Calculated properties

optB88-vdW gives Si in Cmcm a volume of 20.4 Å³/atom. Experiment gives Si (Fd-3m) a volume of 20.02 Å³/atom (298 K, diffraction).
rev-vdW-DF2 gives trigonal Ge2Sb2Se5 in P-3m1 a volume of 25.1 Å³/atom.
PBE+D3(BJ) gives triclinic SbI3Cl8 in P-1 a volume of 31.7 Å³/atom. Experiment gives it a volume of 31.29 Å³/atom (diffraction).
GGA-PBEsol gives BaSrBi6 in P4/mmm a volume of 31.9 Å³/atom.
r2SCAN+D4 predicts that AgSe3 in Im-3m has a volume of 20.9 Å³/atom.
GGA-PBEsol gives orthorhombic Cs2CuNbSe4 in Fddd a volume of 32.5 Å³/atom. As measured, Cs2CuNbSe4 (Fddd) has a volume of 33.39 Å³/atom (293 K, diffraction).
GGA-PBE predicts that orthorhombic Ta2NbC3 in Immm has a volume of 11.2 Å³/atom.
GGA-PBE predicts that tetragonal SiS2 in I-42d has a volume of 23.2 Å³/atom. When it is measured, the volume is 21.34 Å³/atom (diffraction).
GGA-PBEsol gives cubic Ca6N2SbAs in Fm-3m a volume of 21.6 Å³/atom.
rev-vdW-DF2 predicts that hexagonal BN in P-6m2 has a volume of 8.9 Å³/atom. Experimentally, BN (F-43m) has a volume of 5.91 Å³/atom (diffraction).
SevenNet-l3i5 (machine-learned potential) predicts that cubic ordered Al0.125Ga0.875N in F-43m has a volume of 11.6 Å³/atom.
rigid-ion Morse (force field) predicts that tetragonal Ca2TiSnO6 in I4/m has a volume of 11.9 Å³/atom.